Computed values

## bismuthinite (Bi2S3) (space group Pnma)
r2SCAN+rVV10 results
mean atomic volume: 25 Å3/atom
observed: volume = 24.91 Å³/atom (diffraction)

## Cu2CoO4 (copper cobalt oxide) (space group Fd-3m, no. 227)
r2SCAN+U+rVV10 results
bulk elastic modulus: 190 GPa

## La2Ir5B4 (space group Fmmm), (133) surface
r2SCAN results
surface energy per unit area: 1.9 J m-2

## MgV2O2F6 (space group P1)
r2SCAN+U results
theoretical band gap: 1.2 eV

## Nd2Zr2O7 (space group Fd-3m)
r2SCAN results
remark: 4f moments left out
net magnetic moment μ: 0.0 Bohr magnetons per atom

## Ca2ZnSn3 (space group P63/mmc), (10-14) surface
r2SCAN results
work function: 4.0 eV

## Ti6CN2 (space group P42/mnm, no. 136)
r2SCAN results
shear modulus: 131 GPa
tensile modulus: 326 GPa

## GaGe2Sb (space group I-42d, no. 122)
r2SCAN+rVV10 results
bulk elastic modulus: 60 GPa

## Al2VO5 (aluminum vanadium oxide) (space group Cmcm, no. 63)
r2SCAN+U results
remark: the magnetic order is undecided
net magnetic moment μ: 0.1 Bohr magnetons per atom

## Sr2HgP2 (strontium mercury phosphide) (space group I4/mmm, no. 139)
HSE06 results
theoretical band gap: 0.9 eV

## YBi2Cu2O4Se2 (space group I4/mmm, no. 139)
r2SCAN+rVV10 results
mean atomic volume: 17 Å3/atom
observed: volume = 16.58 Å³/atom (diffraction)

## Sc2(SeO3)2(SeO4) (space group P21/c, no. 14)
r2SCAN+rVV10 results
formation energy per atom: -1.9 eV/atom

## NaLiV2O6 (space group C2/c)
r2SCAN results
shear modulus: 25 GPa
tensile modulus: 62 GPa

## Mg3MoN4 (magnesium molybdenum nitride) (space group Pmn21, no. 31)
the RPA on the volume (on r2SCAN's orbitals) results
RPA atomic volume: 12.82 Å3/atom

## dolomite-type SrSn(BO3)2
AFQMC on cohesion (against r2SCAN) results
AFQMC correction to E_coh: -0.04 eV/atom

## Ho3AlC3 (space group Pnma), (100) surface
r2SCAN results
work function: 3.0 eV

## Nowotny–Juza LiZnP
the RPA on formation and cohesion (on r2SCAN's orbitals) results
RPA energy of formation ΔEf: -0.504 eV/atom
E_coh (RPA): 2.46 eV/atom

## (011)-oriented AlPSe2S2 surface (space group P222, no. 16)
r2SCAN results
remark: perhaps lowered by a distortion
surface energy per unit area: 0.2 J m-2

## NdCr4Al8 intermetallic (space group I4/mmm, no. 139)
r2SCAN results
remark: 4f moments left out
net magnetic moment μ: 0.0 Bohr magnetons per atom

## Fe5Al4Si (iron aluminum silicide) (space group P4/mmm, no. 123), (103) surface
r2SCAN results
work function: 4.4 eV

## (102)-oriented FeB-type ThSi surface
r2SCAN results
surface energy per unit area: 1.3 J m-2

## NdCo2Ga5 intermetallic (space group Immm, no. 71)
r2SCAN results
bulk elastic modulus: 101 GPa

## zinc-blende ZnS (space group F-43m, no. 216)
the RPA on the bulk modulus (on r2SCAN's orbitals) results
RPA bulk modulus: 79.4 GPa
observed: bulk modulus = 77.1 GPa (cubic)

## Mn5FeCo4 (space group P4/mmm)
r2SCAN results
bulk elastic modulus: 170 GPa

## Ti4NiBi2 intermetallic (space group I4/mcm, no. 140)
r2SCAN results
mean atomic volume: 19 Å3/atom

## (31-1)-oriented Cd2Sn2Sb3P surface (space group C2, no. 5)
r2SCAN+rVV10 results
surface energy per unit area: 0.6 J m-2

## PbCrO(BO3) (space group Pnma, no. 62)
r2SCAN+U results
theoretical lowest direct bandgap: 2.64 eV

## MgBeSi2P4 (space group I-4)
r2SCAN+rVV10 results
shear modulus: 51 GPa
tensile modulus: 129 GPa

## hexagonal LiI
r2SCAN results
density: 3.37 g/cm3
E_compound − E_competing phases: -951 meV atom⁻¹
cohesion energy: 2.81 eV/atom
observed: LiI (Fm-3m): density = 4.08 g/cm³ (298 K, Eu-activated), cohesive energy = 129.7 kcal/mol (298 K)

## Sb2O3 (space group Fd-3m, no. 227)
diffusion Monte Carlo on cohesion (with LDA's fixed nodes) results
DMC atomization energy per atom: 4.14 eV/atom
observed: Sb2O3 (phase not stated): cohesive energy = 4.14 eV per atom (heats of formation)

## TeBr (space group C2/m, no. 12)
HSE06 results
theoretical band gap: 1.4 eV

## HgCdSeS (space group Cc, no. 9)
r2SCAN results
mean atomic volume: 27 Å3/atom